norsethite barium magnesium carbonate (R-3c, #167), spin polarisation off; r²SCAN; ΔEf: -2.33 eV/atom [experimental value: BaMg(CO3)2 (R-3c): formation enthalpy -2351 kJ/mol (298.15 K, temperature dependence of the solubility product)]